Q: What does PBE give for RbAlH4 (rubidium aluminum hydride) (space group I-4m2, #119)?
A: The atomic volume is 18.0 Å³ per atom.

Q: What does r2SCAN give for In6P2AsSb3 (space group Pmm2, #25)?
A: The minimum optical phonon frequency ω_min at the Γ point (imaginary modes negative) is 33.54 cm^-1.

Task: estimate the PBEsol result for CoPt2NiSi4 (cobalt platinum nickel silicide) (space group Pm, #6).
Answer: atomic volume 13.2 Å³ per atom

Task: estimate the PBEsol result for hcp Sm (space group P63/mmc).
Answer: atomic volume 34.4 Å³ per atom
In the lab, it shows a volume of 33.79 Å³/atom (diffraction).

Q: What does PET-OMat-S (machine-learned potential) give for ordered In0.8Ga0.2P0.6Sb0.4 (space group R3m, #160)?
A: The atomic volume is 29.2 Å³ per atom.

Task: estimate the PBE result for ordered Ga0.5Al0.5N (space group P3m1, #156) (uniaxial ε_[0001] = +1.5%, ε_⊥ = 0).
Answer: mean nearest-neighbour (NN) spacing 1.935 Å, min. Ga–1NN distance 1.954 Å and distance from Ga to its farthest first-shell neighbor 2.005 Å

Q: What does PBEsol give for Ti4V3MoN4 (space group Pmm2) (-3% biaxial strain in the (010) plane)?
A: The atomic volume is 11.2 Å³ per atom.

Task: estimate the vdW-DF2 result for Zr4C3N (space group R-3m, #166) (-0.75% isotropic strain within the (0001) plane).
Answer: atomic volume 13.5 Å³ per atom

Task: estimate the r2SCAN result for Rb3NiO3 (rubidium nickel oxide) (space group P21/c, #14).
Answer: total magnetic moment per atom 0.00 μB per atom

Task: estimate the PBEsol result for intermetallic Ni3Fe (space group Fm-3m, #225) (remark: doubtful).
Answer: D(E) averaged from about 0.2 eV below to about 0.2 eV above E_F 0.945 states/eV per atom and spin polarization around the Fermi energy -48.25 %

Task: estimate the PBEsol result for Nb2O5 (space group I4/mmm).
Answer: atomic volume 18.8 Å³ per atom
When Nb2O5 (C2/c) is measured, the volume is 11.91 Å³/atom (diffraction).

Q: What does PW91 give for VMnNiSi (vanadium manganese nickel silicide) (space group F-43m, #216) (under 16 GPa)?
A: The total magnetic moment per atom is 0.23 μB per atom.

Q: What does optB86b-vdW give for Sn3SiC4 (space group P-43m) (+1.2% biaxial strain in the (001) plane)?
A: The atomic volume is 14.8 Å³ per atom.

Task: estimate the LDA result for intermetallic SrPb3 (space group Pm-3m, #221) (remark: doubtful).
Answer: Fermi velocity averaged over the Fermi surface 5.678 10⁵ m/s

Task: estimate the PBE result for a sheet of InSbSeTe2 (remark: doubtful).
Answer: ionization potential (IP) 4.91 eV

Q: What does PBEsol give for wurtzite aluminum antimonide (-4.5% isotropic strain within the (0001) plane)?
A: The lattice parameter along the a axis is 4.153 Å, the unit-cell parameter c is 7.337 Å, the ρ_calc is 4.507 g/cc, the mean nearest-neighbour (NN) spacing is 2.602 Å, the min. Sb–1NN distance is 2.602 Å and the distance from Sb to its farthest first-shell neighbor is 2.659 Å.
Experiment gives unstrained AlSb (F-43m) a density of 4218 kg/m³ (298 K).

Q: What does PBE give for spinel magnesium gallate (-2% isotropic strain within the (001) plane)?
A: The theoretical E_g^dir is 3.130 eV.

Q: What does HSE06@PBE give for SbBN2 (space group P-3m1, #164)?
A: The theoretical E_g^dir is 2.948 eV.

Task: estimate the HSE06 result for Cu2ZnSnS4 (space group I-42m) (+1.6% uniaxial strain along [001]).
Answer: theoretical E_g^dir 1.186 eV

Task: estimate the PBEsol result for SRO (space group P4/mbm, #127).
Answer: lattice parameter along the a axis 5.489 Å, unit-cell parameter c 3.951 Å, ρ_calc 6.602 g/cc and mean nearest-neighbour (NN) spacing 2.086 Å
In experiments on SrRuO3 (orthorhombic, Pnma), the density is 6.484 g/cm³.

Task: estimate the PBE result for ordered NiPtGe0.5Si1.5 (space group Pm, #6) (+1.6% strain applied along the [010] axis).
Answer: distance from Si to its farthest first-shell neighbor 2.867 Å and ⟨ε_⊥⟩ -0.612 %

Q: What does r2SCAN give for La2Y2Lu2O9 (lanthanum yttrium lutetium oxide) (space group P3m1, #156) (+1.2% strain applied along the [0001] axis) (remark: doubtful)?
A: The harmonic mean of the directional hole effective masses is 6.623 mₑ.

Q: What does rVV10 give for ordered In0.5Ga0.5S0.5Se0.5 (space group P-6m2, #187)?
A: The elastic constant C13 is 12.91 GPa, the elastic constant C33 is 40.86 GPa, the elastic constant C44 is 8.27 GPa and the isotropic Poisson ratio (VRH) is 0.280.

Q: What does PBE+D3(BJ) give for Ca2Mg4AsBi3 (space group Cm, #8) (remark: doubtful: it includes the strain energy of another functional's geometry)?
A: The E_form is -0.63 eV/atom.